Volume, by material and method

C4HClN2S2 (P21/c): lab: 16.40 Å³/atom (100 K, diffraction) | calculated: LDA 14.75 Å³/atom; HSE06+D3(BJ) 16.32 Å³/atom; PET-OMat-S+D3(BJ) (machine-learned potential) 16.44 Å³/atom
Ba2MnB6O12 (R-3): lab: 11.78 Å³/atom (diffraction) | calculated: r2SCAN+U 11.78 Å³/atom; PBE+U 12.29 Å³/atom; r2SCAN 11.75 Å³/atom
La2Sb (I4/mmm): lab: 32.32 Å³/atom (diffraction) | calculated: PBEsol 31.38 Å³/atom; r2SCAN 33.03 Å³/atom; PBE 32.94 Å³/atom
KNd(SO4)2 (P-1): lab: 13.70 Å³/atom (diffraction) | calculated: r2SCAN+rVV10 12.88 Å³/atom; r2SCAN 13.24 Å³/atom
NiP4O11 (P21/c): lab: 12.85 Å³/atom (299 K, diffraction) | calculated: r2SCAN+U 13 Å³/atom; r2SCAN+U+rVV10 12.59 Å³/atom
α-Ga4GeO8 (C2/m): lab: 10.84 Å³/atom (diffraction) | calculated: PBE 11.36 Å³/atom; LDA 10.72 Å³/atom; r2SCAN 10.85 Å³/atom
Na2CrCl4 (P21/c): lab: 22.69 Å³/atom (diffraction) | calculated: r2SCAN+rVV10 21.89 Å³/atom; PBE 23.48 Å³/atom; r2SCAN 22.48 Å³/atom
Ba5(PO4)3Cl (P63/m): lab: 16.68 Å³/atom (diffraction) | calculated: r2SCAN 16.77 Å³/atom; HSE06 16.85 Å³/atom